Simulation summary

formula; space group; system; theory; remark; result; measured
Pb2TiSnO6; Pmm2; -0.75% biaxial strain in the (001) plane; hybrid DFT (HSE06); -; theoretical bandgap 3.41 eV; -
sodium monoxide; Pn-3m; -; PET-OMAD-S+D3(BJ) (machine-learned potential); -; bulk modulus 36 GPa; Na2O (Fm-3m): bulk modulus = 55.6 GPa (synchrotron powder X-ray diffraction in a diamond anvil cell)
Cs2AuBr4; I4/mmm; -; DFT-PBE; -; volume per atom 39.1 Å3/atom; -
lead zirconate titanate 50/50; I4/m; -; DFT-PBE; doubtful; effective mass of electrons 0.80 m_0; -
SnSSe; Cm; +1.2% biaxial strain in the (100) plane; PBE+D3(BJ); -; "ΔE vs. the undeformed cell 1.513 meV atom⁻¹; mean in-plane stress (negative in compression) 0.837 GPa"; -
Li2MgMn3O8; R-3m; uniaxial [0001] strain of -2.4%; DFT-PBEsol; -; "highest spin magnetic moment among all atomic sites 2.767 μB; ΔE vs. the undeformed cell 3.416 meV atom⁻¹; tension-positive uniaxial stress -4.384 GPa"; unstrained Li2MgMn3O8 (cation-ordered cubic spinel, P4332): ordered moment = 3 μB (powder, for Mn, 1.8 K, SQUID magnetisation isotherm up to 7 T)
NiO2Zn; Cm; -; DFT-PBEsol; -; volume per atom 11.2 Å3/atom; -
orthorhombic magnesium silicon nitride; Pna21; -; PBE+D4; doubtful: the cell isn't fully relaxed; theoretical bandgap 4.07 eV; band gap = 5.6 eV (wurtzite-type superstructure, orthorhombic, powder, X-ray absorption and emission spectroscopy)
C4Nb3Ta; P-6m2; -; PET-OMAD-S (machine-learned potential); -; bulk modulus 234 GPa; -
MoS3SeW; P3m1; +2.4% biaxial strain parallel to (0001), zero out-of-plane strain; r²SCAN+D3(BJ); -; "mean nearest-neighbour distance 2.443 Å; shortest bond length from S to its first coordination sphere 2.419 Å; longest S bond length in the first coordination shell 2.431 Å"; -
1T-stannic selenide; -; at 2 GPa; DFT (LDA); -; frequency of the lowest Γ-point optical mode (negative values denote imaginary frequencies) 139.5 1/cm; -
zinc-blende gallium mononitride; -; -; PBE0@PBE; -; theoretical lowest direct bandgap 3.658 eV; band gap = 3.23 eV (zincblende, direct, modulated photoreflectance)
BiGe2SbSe4Te; Cm; (100) in-plane biaxial strain of -1.2%; PET-OMat-S (machine-learned potential); -; "ΔE vs. the undeformed cell 1.922 meV atom⁻¹; mean in-plane stress (negative in compression) -0.830 GPa"; -
Mo3ReS5Se3; P3m1; (0001) in-plane biaxial strain of +1.6%; PBE+D3(BJ); -; strain component in the direction normal to (0001) -0.558 %; -
C2GePb3; P63mc; -; DFT-PBE; -; formation enthalpy 1.19 eV atom⁻¹; -
ScAlN2; R-3m; -; SevenNet-0 (machine-learned potential); -; "G_VRH 107.7 GPa; isotropic Young's modulus in the Voigt–Reuss–Hill (VRH) scheme 285.5 GPa; elastic stiffness coefficient c11 435.3 GPa; elastic stiffness coefficient c12 225.2 GPa; elastic stiffness coefficient c13 157.7 GPa; elastic stiffness coefficient c33 500.3 GPa"; -